* LaCu2InO4 (No. 164), -3% isotropic strain within the (0001) plane: SevenNet-0 (machine-learned potential) lowest optical phonon at the zone centre (negative if imaginary) 27.60 cm⁻¹
* infinite-layer CaCuO2, +3% isotropic strain within the (100) plane: SOGGA (remark: without LO-TO splitting) highest zone-center phonon frequency 657 cm-1; vs experimental value: CaCuO2 (infinite-layer, P4/mmm): highest zone-centre phonon 573 cm⁻¹ (film, 300 K, infrared reflectivity)
* carbon dioxide (No. 5): HISS theoretical smallest direct gap 11.51 eV
* RuRhPtAl3 (No. 38): PET-OMAD-S (machine-learned potential) bulk modulus 197 GPa
* PtCuZn4 (No. 12): PET-OMat-S (machine-learned potential) formation energy -0.26 eV/atom
* CaO (Cmcm): rigid-ion Morse (force field) energy relative to the rocksalt structure 109.5 meV/atom
* Cu2ZnGeTe4 (No. 121), under uniaxial strain of -1.5% in the [110] direction: PBEsol (remark: without LO-TO splitting) highest zone-center phonon frequency 223 cm-1
* 6H-plumbous iodide: GW (G₀W₀@PBEsol) theoretical band gap 3.10 eV; vs experimental value: PbI2 (P-3m1): band gap 2.32 eV (298 K, direct)
* Li2LaBiSe2S2 (No. 10): HSE06 (remark: doubtful: it includes the strain energy of another functional's geometry) energy of mixing from Li2LaBiSe4 and Li2LaBiS4 in the P2/m structure 21.05 meV/atom
* ordered Si0.5Ge0.5 (No. 186): LDA volume 21.1 Å³/atom
* gallium monophosphide (No. 136): PBEsol volume 21.2 Å³/atom; vs experimental value: GaP (F-43m): volume 20.24 Å³/atom (diffraction)
* SrPbHf2O6 (No. 44): r²SCAN bulk modulus 172 GPa
* copper selenophosphate (No. 215): TPSS density of states within about 0.2 eV of the Fermi level 0.356 states/eV per atom
* Pt4Pd6LiNi (No. 139): optB86b-vdW+SOC net magnetic moment 0.16 μB/atom
* TlGeP (P3m1): WC density of states within about 0.2 eV of the Fermi level 0.047 states/eV per atom
* RbAuSeS2 (No. 15): MACE-MPA-0 (machine-learned potential) (remark: doubtful: it relaxed to a cell whose proportions differ from the given one's by over 8%) volume 31.1 Å³/atom